First-principles data

At the BKS (force field) level, silicon(IV) oxide (SiO2) [#152] (9 GPa) shows an atomic volume of 10.9 Å^3/atom. In experiments on SiO2 (P3221) at ambient pressure, the volume is 12.57 Å³/atom (diffraction).

At the PW91 level, CuPt-type In0.5Ga0.5P (+0.5% strain applied along the [0001] axis) shows an atomic volume of 23.8 Å^3/atom.

At the AM05 level, IrCu2 [#139] (-1% biaxial strain parallel to (110)) shows an atomic volume of 12.3 Å^3/atom.

At the revTPSS level, CSi3 [#166] shows an atomic volume of 15.2 Å^3/atom.

At the LDA level, KRbCd2O3 [#166] (1 GPa) shows an atomic volume of 23.2 Å^3/atom.

At the PBE level, Sn3P4 [#176] shows an atomic volume of 30.2 Å^3/atom.

According to MEAM (force field), Co2Al5 [P63/mmc] has an atomic volume of 14.2 Å^3/atom. When it is measured, the volume is 13.67 Å³/atom (diffraction).

At the PBEsol level, rock-salt ZnO [Fm-3m] (-0.5% biaxial strain in the (001) plane) shows an atomic volume of 9.7 Å^3/atom. Measurements on unstrained ZnO (P63mc) find a volume of 11.90 Å³/atom (298 K, diffraction).

According to PET-OMat-S (machine-learned potential), GaAlN2 [R-3m] (at 3 GPa) has an atomic volume of 9.0 Å^3/atom.

At the PBE level, NaVOH3 [P-1] (remark: not the ground state) shows an atomic volume of 11.0 Å^3/atom.

According to PET-OMat-S (machine-learned potential), CoNiSi4 [#166] (-1.5% strain applied along the [0001] axis) has an atomic volume of 12.9 Å^3/atom.

According to PBE, ordered Ge0.375Si0.625 [#35] (2 GPa) has an atomic volume of 21.2 Å^3/atom.

At the LDA level, B2 CoAl [Pm-3m] shows an atomic volume of 10.8 Å^3/atom.

At the PBEsol level, Cs2LiVO4 [#36] (+1% biaxial strain parallel to (001)) shows an atomic volume of 18.8 Å^3/atom. In experiments on unstrained Cs2LiVO4 (Cmc21), the volume is 19.02 Å³/atom (diffraction).

According to PBE+D3(BJ), BiSbS3 [#8] has an atomic volume of 24.3 Å^3/atom.

At the MACE-MPA-0 (machine-learned potential) level, WS2 [P42/mnm] shows an atomic volume of 18.1 Å^3/atom. In the lab, WS2 (R3m) shows a volume of 17.74 Å³/atom (diffraction).

At the r2SCAN level, ordered Hg0.5Zn0.5S [#186] (1.5 GPa) shows an atomic volume of 22.2 Å^3/atom.

According to LDA, Pt3CoSi4 [#6] has an atomic volume of 13.8 Å^3/atom.

According to SevenNet-0 (machine-learned potential), Cs2YTa2O8 [P4/mmm] has an atomic volume of 17.9 Å^3/atom.

At the PBEsol level, Tl3SbS3 [#160] (+0.75% strain applied along the [11-20] axis) shows an atomic volume of 26.8 Å^3/atom.

At the PBE level, chromium(III) tantalate (CrTaO4) [#65] (-1% biaxial strain parallel to (001)) shows an atomic volume of 10.9 Å^3/atom.

At the rev-vdW-DF2 level, PbZnNCl [#156] (-1.5% biaxial strain parallel to (0001)) shows an atomic volume of 22.2 Å^3/atom.

According to EAM (force field), L12 Pt3Al (-1.5% strain applied along the [110] axis) has an atomic volume of 15.0 Å^3/atom.

At the PBEsol level, Ti4CN3 [#221] (-0.5% strain applied along the [110] axis) shows an atomic volume of 9.4 Å^3/atom.

According to PBE, lanthanum yttriate (LaYO3) [#156] has an atomic volume of 15.2 Å^3/atom.

At the MACE-MPA-0 (machine-learned potential) level, CoPt3Ge2Si2 [#6] shows an atomic volume of 15.1 Å^3/atom.

At the PBE level, Ir3Ni3Cd8 [#12] (+1.6% biaxial strain parallel to (010)) shows an atomic volume of 18.0 Å^3/atom.

At the PBE+D3(BJ) level, Ga2AlAs3 [#44] (+0.8% biaxial strain parallel to (001)) shows an atomic volume of 23.3 Å^3/atom.

At the r2SCAN level, ordered Ga0.5Al0.5As [#8] (+2% biaxial strain parallel to (001)) shows an atomic volume of 23.4 Å^3/atom.

At the MACE-MPA-0 (machine-learned potential) level, AgAsS [#62] shows an atomic volume of 24.4 Å^3/atom.

At the r2SCAN level, In2Al3B3N8 [#6] shows an atomic volume of 9.7 Å^3/atom.

At the PET-MAD-S 1.6 (machine-learned potential) level, ZrTiTa2Si2 [#38] shows an atomic volume of 16.8 Å^3/atom.